Compound & Space group & Case & Functional & Remark & Result & measured \\
\hline
δ-Al3Ni2 & P-3m1 & - & hybrid DFT (HSE06) & doubtful: it includes the strain energy of another functional's geometry & formation energy -0.68 eV per atom & formation enthalpy -282.42 kJ/mol (298 K) \\
tetragonal Fe₃Pd₅ (110) & #123 & 3.8 Å film & DFT (PBEsol) & - & mean distance to the nearest neighbour 2.509 Å; distance between the film's outermost nuclei 1.912 Å; shortest distance between two atoms 2.497 Å & - \\
cubic NaRaIrH₆ & #216 & - & HISS+SOC & - & calculated band gap 4.71 eV & - \\
hexagonal RuPb₈ & #189 & - & DFT (PBEsol) & - & elastic Debye temperature 109.6 K & - \\
hexagonal Y₃MnAl₃Si₂ & #189 & substitutional Sc impurity at the Y site (ScY), 1 in 9 & MACE-MPA-0 (machine-learned potential) & not the ground state & substitution energy 0.10 eV & - \\
Fe2Co2Ni3Au5 & Cm & - & hybrid DFT (HSE06) & - & net magnetic moment 1.13 μB per atom & - \\
FeCo2B & - & (010) film, about 10 Å thick, with Pd for the outermost Co & DFT (r2SCAN) & - & net magnetic moment 1.16 μB per atom & - \\
Mo3Si4C7 & R3m & Sb substituting for Si (site 2 of 4), 25% Sb & r2SCAN-L & - & density of states within about 0.4 eV of the Fermi level 0.401 states/eV per atom & - \\
Zr3PtCu2Al3 & P-62m & (10-10) surface, 11.4 Å film & hybrid DFT (HSE06) & doubtful: it includes the strain energy of another functional's geometry & surface energy 2.17 J/m² & - \\
monoclinic MgZnHg₄Se₆ & #8 & - & N12 & - & volume 27.6 Å³ per atom & - \\
Cu3PSe4 & Pmn21 & - & hybrid DFT (HSE06) & - & calculated widest gap near the Fermi level 1.295 eV; calculated gap between filled and empty levels 1.295 eV & band gap 1.35 eV (optical band gap) \\
Sc4GeCBi & P21/m & neutral Ge interstitial, 28-atom cell & MS-B86bl & - & density of states within about 0.4 eV of the Fermi level 0.472 states/eV per atom & - \\